We ran DFT (PBEsol) on SnZnO2 [P4mm] (remark: doubtful) and found that its mean electron mass is 0.31 electron masses.
We ran SCAN on ZrTiNb4N6 [C2] (at 6 GPa) and found that its density of states within about 0.4 eV of the Fermi level is 0.348 states/eV per atom.
We ran revPBE+D3(BJ) on In2Ga2SSe3 [R3m] and found that its hole mass (harmonic mean over directions) is 0.186 m_e.
When antimony trioxide (Sb2O3) [Pccn] is calculated with B3LYP, the computed smallest direct gap is 3.423 eV. As measured, it has an optical gap of 3.32 eV (taking the transition as direct, at an unstated temperature, by diffuse reflectance, on a powder).
We ran GW (G0W0 from PBE) on zinc-blende cadmium selenide and found that its computed smallest direct gap is 1.115 eV. In the lab, it shows a band gap of 1.7 eV (sphalerite, 300 K, direct).
When InAlO3 [R32] is calculated with DFT (PBEsol), the lattice constant a is 5.192 Å, the lattice constant c is 13.61 Å, the density is 5.952 g/cm³, the mean distance to the nearest neighbour is 1.973 Å, the shortest distance from Al to its first shell of neighbours is 1.925 Å and the longest distance from Al to its first shell of neighbours is 1.983 Å.
When cesium silver iron chloride (Cs2AgFeCl6) [P4/mmm] is calculated with DFT (PBEsol), the energy of formation is -1.25 eV per atom.
We ran TPSS on KNaMg2As2 [P4mm] and found that its mean electron mass is 0.15 electron masses.
When SiGa [F-43m] is calculated with r²SCAN+rVV10, the density of states within about 0.2 eV of the Fermi level is 0.540 states/eV per atom and the mean Fermi velocity is 8.223 10⁵ m/s.
When InBiS2 [P3m1] is calculated with PET-OMAD-S (machine-learned potential), the energy of formation is -0.12 eV per atom.
We ran optB88-vdW on CaLuScTe2Se2 [P2/m] and found that its volume is 29.2 Å³ per atom.
We ran r2SCAN meta-GGA on CuInTe2 [I-42d] and found that its volume is 30.3 Å³ per atom. In experiments on it, the volume is 29.33 Å³/atom (diffraction).